PmMgIr [P21/m]; DFT-r2SCAN (remark: 4f levels left out); calculated Eg: 0.00 eV
ordered Sn0.25Ge0.75S [R3]; HSEsol; calculated Eg: 1.85 eV [measured: Sn0.25Ge0.75S (Pnma): band gap 1.4 eV (nanostructure, diffuse reflectance)]
Bi4MoTeO12 [P21]; DFT-HSE06; calculated Eg: 2.96 eV
Ca2Zr7O16 [P-1]; DFT-HSE06; calculated Eg: 5.47 eV
K3NaMo2O8 [P-3m1]; DFT-HSE06; calculated Eg: 6.04 eV
Zr5TiN6 [C2/m]; DFT-r2SCAN; calculated Eg: 0.00 eV
Cs2MnO3 [Cmcm]; r2SCAN+U; calculated Eg: 0.78 eV
Sb2O2ClF [P-1]; DFT-HSE06; calculated Eg: 4.03 eV
SnCl2 [P-3m1]; r2SCAN+rVV10; calculated Eg: 2.22 eV [measured: SnCl2 (Pnma): band gap 3.9 eV (300 K, diffuse reflectance)]
Cu15Si4 [I-43d]; DFT-r2SCAN; calculated Eg: 0.00 eV
CdZnTeBr2 [Imm2]; DFT-HSE06; calculated Eg: 2.21 eV
BiGaO3 [R3c]; DD-RSH-CAM with spin-orbit coupling; calculated Eg: 4.51 eV
LiCa2NiH6 [Fm-3m]; DFT-r2SCAN; calculated Eg: 0.00 eV
Ca4ZrN3 [R-3m]; DFT-r2SCAN; calculated Eg: 0.00 eV
ordered ReSe0.5S1.5 [P-1]; DFT-HSE06; calculated Eg: 1.45 eV
CaSe2 [Pa-3]; DFT-HSE06; calculated Eg: 3.10 eV
Al2Si4O10(O2) [P-1]; GW (G0W0@r2SCAN); calculated Eg: 8.09 eV
MgGe4S2 [R-3m]; HSE06+D3; calculated Eg: 1.21 eV
Be2PO3N [P21/m]; DFT-HSE06; calculated Eg: 6.55 eV
As2Se3 [C2/m]; TASK; calculated Eg: 1.04 eV [measured: As2Se3 (amorphous): optical gap 1.76 eV (Tauc plot)]
Mn3Ge [Cmcm]; DFT-r2SCAN; calculated Eg: 0.00 eV [measured: Mn3Ge (phase not stated): band gap 0 eV (a metal, no gap)]
Ge2ON2 [Imm2]; G0W0 with spin-orbit coupling; calculated Eg: 4.85 eV
NaLiBrCl [R3m]; DFT-r2SCAN; calculated Eg: 5.28 eV
diaspore (AlO(OH)) [Pnma]; GW (G0W0@r2SCAN); calculated Eg: 9.21 eV